First-principles data

## PbNiCoMn [F$\bar{4}$3m], keeping the MnCoNiSn lattice
GGA-PBE results
mean nearest-neighbour distance: 2.614 angstrom
mean Pb-site bond distance (CN = 8): 2.614 angstrom

## La3Ni3Si7 [Amm2]
GGA-PBE results
enthalpy of formation: -0.76 eV atom⁻¹

## SiO$_{2}$ [C2/c]
PET-MAD-S 1.6 (machine-learned potential) results
mean atomic volume: 14.4 Å³ per atom
observed: volume = 17.22 Å³/atom (diffraction)

## TaWCo3Cu [R3m], +1% biaxial strain in the (0001) plane
r²SCAN results
DOS within ~0.2 eV of E$_{F}$: 1.239 states/eV per atom

## NbTaO$_{5}$ [Pmc2$_{1}$], (001) in-plane biaxial strain of -0.75%
GGA-PBEsol results
electron effective mass: 0.73 m_e

## baddeleyite-type HfO$_{2}$, (001) in-plane biaxial strain of -2.4%
GGA-PBEsol results
d$_{max}$ from O to its first coordination shell: 2.243 angstrom
ε$_{zz}$ (z normal to the (001) plane): 2.439 %

## AlH$_{3}$ [R$\bar{3}$c], (0001) in-plane biaxial strain of -2.4%
GGA-PBE results
electron effective mass: 0.32 m_e

## CuBr$_{2}$, free-standing 2D crystal
GGA-PBEsol results
remark: doubtful
DOS within ~0.2 eV of E$_{F}$: 0.931 states/eV per atom

## SiGe [Imm2]
LDA results
mean atomic volume: 20.6 Å³ per atom

## MoW [Cmmm], (001) in-plane biaxial strain of -2%
GGA-PBEsol results
mean atomic volume: 15.1 Å³ per atom

## perovskite MnTlF$_{3}$, +1.5% [001] uniaxial strain
TPSS results
remark: doubtful
hole conductivity effective mass (directional harmonic mean): 3.100 m_e

## SrPbHfTiO6 [Pmm2], -3.6% uniaxial strain along [100]
PET-MAD-S 1.6 (machine-learned potential) results
mean atomic volume: 13.2 Å³ per atom

## TaWS4, sheet, +1.5% biaxial strain in its plane
PET-OMAD-S (machine-learned potential) results
strain-induced change in total energy: 6.281 meV per atom
average in-plane stress (tensile positive): 2.179 N/m

## M'-TaLuO$_{4}$ [P2/c], [010] axis strained by +1.5%, remaining dimensions unchanged
SevenNet-l3i5 (machine-learned potential) results
strain-induced change in total energy: 1.501 meV per atom
tension-positive uniaxial stress: 2.567 GPa

## MoLiRb$_{2}$F$_{6}$ [Fm$\bar{3}$m]
GGA-PBE results
magnetic moment per atom: 0.30 Bohr magnetons per atom

## Hf3ZrN2 [Immm]
SevenNet-l3i5 (machine-learned potential) results
mean atomic volume: 15.8 Å³ per atom

## WNiF$_{6}$ [R$\bar{3}$]
PW91 results
remark: doubtful
DOS within ~0.2 eV of E$_{F}$: 1.015 states/eV per atom

## ZnPtOSe [R3m]
optB86b-vdW results
mean atomic volume: 15.3 Å³ per atom

## Ga2NP [P3m1]
GGA-PBE results
remark: without LO-TO splitting
highest phonon wavenumber at q = 0 (without LO–TO splitting): 541 cm⁻¹

## In$_{3}$As$_{2}$Sb [I$\bar{4}$m2]
MS2 results
mean atomic volume: 30.2 Å³ per atom

## SnO2 [P6222]
PET-OMat-S (machine-learned potential) results
mean atomic volume: 23.1 Å³ per atom
observed: SnO2 (P42/mnm): volume = 11.91 Å³/atom (diffraction)

## HfTe$_{2}$I$_{2}$, free-standing 2D crystal
LDA results
VBM depth below vacuum: 5.51 eV

## Sn$_{2}$GeSiO$_{8}$ [C2], (001) biaxial strain, ε$_{∥}$ = -1.5%, ε$_{⊥}$ = 0
GGA-PBE results
electron effective mass: 0.47 m_e

## ZnSnCd$_{2}$O$_{4}$ [Pm], (001) biaxial strain, ε$_{∥}$ = +2.4%, ε$_{⊥}$ = 0
r²SCAN+D3(BJ) results
avg. in-plane stress (+ = tension): 5.193 GPa